DFT (r2SCAN) gives rhombohedral Ca2PtGaO6 (calcium platinum gallium oxide) (#148) (pressure: 8 GPa) a volume of 10.8 Å³ per atom. PBEsol+D3(BJ) predicts that orthorhombic PF3 (#40) (pressure: 2 GPa) has a volume of 13.0 Å³ per atom. DFT (r2SCAN) gives rhombohedral MgS (magnesium sulfide) (#160) a mean electronic relative permittivity of 3.759, a long-wavelength refractive index (mean over directions) of 1.939 and a birefringence (extraordinary less ordinary index) of 0.014. Experimentally, MgS (Fm-3m) has a refractive index of 2.271 (at 589 nm, 298 K). Experimentally, MgS (rock-salt, Fm-3m) has an electronic permittivity of 5.11. hybrid DFT (HSE06) gives ZrSiC2 (P3m1) a calculated smallest direct gap of 1.515 eV. hybrid DFT (HSE06) gives trigonal ScIn3Ga2N6 (scandium indium gallium nitride) (#156) a lowest optical phonon at the zone centre (negative if imaginary) of 52.48 cm⁻¹. hybrid DFT (HSE06) predicts that cubic Y2Sc6O (yttrium scandium oxide) (#225) (remark: doubtful: it includes the strain energy of another functional's geometry) has an energy of formation of -0.52 eV per atom. PET-OMAD-S (machine-learned potential) gives tetragonal TaPO5 (#129) (pressure: 20 GPa) a volume of 10.7 Å³ per atom. Experimentally, TaPO5 (P21/c) at ambient pressure has a volume of 14.08 Å³/atom (diffraction). hybrid DFT (HSE06) predicts that tetragonal AuBa4LiC2O10 (#121) has a lowest optical phonon at the zone centre (negative if imaginary) of 46.81 cm⁻¹.